Calculated properties

HSE06@PBE gives a 2D slab of MoSTe (remark: doubtful) an electron affinity of 4.40 eV.
PBE+D3 predicts that a 2D slab of Sb$_2$Se$_2$Te (remark: doubtful) has an ionization potential of 4.74 eV.
LDA predicts that a 2D slab of VSSe (bilayer, 180° twist, Se on top of V) has a density of states within about 0.2 eV of the Fermi level of 0.836 states/eV per atom, a largest spin moment on one atom of 0.005 μB and a spin polarisation near the Fermi level of 1.84 %.
PBE predicts that CsRbBr2 [P4/mmm] (2 + 2 superlattice) has a volume of 39.6 Å³ per atom.
PBE predicts that Tc [Fm-3m] has a density of states within about 0.4 eV of the Fermi level of 1.112 states/eV per atom, a Drude plasma energy (mean over directions) of 10.34 eV and a resistivity times mean free path, ρλ (mean over directions) of 3.510 10⁻¹⁶ Ω m².
PET-OMat-S (machine-learned potential) predicts that GaAlN$_2$ [No. 187] ((1,1) superlattice) has a volume of 10.7 Å³ per atom.
PBEsol gives Cd$_2$STe [No. 115] an energy of formation of -0.46 eV per atom.
vdW-DF-cx predicts that a 2D slab of TiSSe (bilayer, 0° twist, Se atop Ti) has a density of states within about 0.2 eV of the Fermi level of 0.248 states/eV per atom and a binding energy of the two layers of 0.339 J/m².
LDA gives a 2D slab of GeSb$_2$Se$_4$ (double layer, interlayer rotation 180°, Se over a subsurface Se site) (remark: doubtful) a work function of 5.73 eV.
PET-OMAD-S (machine-learned potential) predicts that CdHgAs4 [P2221] (2 + 2 superlattice) has a volume of 25.1 Å³ per atom.
PBE gives a 2D slab of niobium diselenide (bilayer, 0° twist, Se atop Se) a density of states within about 0.2 eV of the Fermi level of 0.885 states/eV per atom.
HSE06 predicts that a 2D slab of GST124 (double layer, interlayer rotation 180°, Te over a subsurface Te site) (remark: doubtful: the gap is so narrow that the bands may be crossed or inverted) has a computed smallest direct gap of 0.101 eV.
PBE+rVV10L gives a sheet of InS an electron affinity of 4.61 eV.
rev-vdW-DF2 predicts that a 2D slab of SnSTe (bilayer, 0° twist, Te atop Te) (remark: doubtful) has a work function of 5.76 eV.
SCAN gives a 2D slab of zirconium disulfide (bilayer, 0° twist, S atop Zr) an electron affinity of 5.46 eV.
PBE gives Cu3Se2 [P4mm] a volume of 17.1 Å³ per atom. Measurements on Cu3Se2 (P-421m) find a volume of 17.54 Å³/atom (diffraction).